Task: estimate the DFT-PBEsol result for PbMgSSe (Cm).
Answer: cell volume per atom 23.0 Å³ per atom

Q: What does Stillinger-Weber (force field) give for HgCdS2 (R3m)?
A: The cell volume per atom is 25.0 Å³ per atom.

Q: What does DFT (r2SCAN) give for Na2SiSe3 (Cmc21, no. 36)?
A: The cell volume per atom is 27.6 Å³ per atom.

Task: estimate the DFT-PBEsol result for Ba2HfSTe2Se (Immm) (-0.8% biaxial strain in the (010) plane).
Answer: cell volume per atom 31.1 Å³ per atom

Q: What does PET-OMAD-S (machine-learned potential) give for hcp cadmium (P63/mmc, no. 194)?
A: The cell volume per atom is 21.0 Å³ per atom.
As measured, it has a volume of 21.59 Å³/atom (diffraction).

Q: What does SOGGA give for the Y-Fe-In compound Y3FeIn5 (P-62m, no. 189) (remark: not the ground state)?
A: The cell volume per atom is 22.8 Å³ per atom.

Q: What does DFT (r2SCAN) give for Tl2ZnF4 (I4/mmm) (+1% biaxial strain in the (001) plane)?
A: The cell volume per atom is 16.9 Å³ per atom.

Task: estimate the PET-OMAD-S (machine-learned potential) result for OsGa2 (Fddd).
Answer: cell volume per atom 14.0 Å³ per atom

Task: estimate the SevenNet-l3i5 (machine-learned potential) result for Co6SiSb (P4/mmm).
Answer: cell volume per atom 11.9 Å³ per atom

Q: What does PET-MAD-S 1.6 (machine-learned potential) give for the Na-In compound NaIn3 (Pm-3m, no. 221)?
A: The cell volume per atom is 25.1 Å³ per atom.

Q: What does PET-OMat-S (machine-learned potential) give for the Ti-Co-Al compound Ti2Co3Al (P4/mmm, no. 123)?
A: The cell volume per atom is 12.8 Å³ per atom.

Task: estimate the MACE-MPA-0 (machine-learned potential) result for Al4BN4P (R3m, no. 160).
Answer: cell volume per atom 11.0 Å³ per atom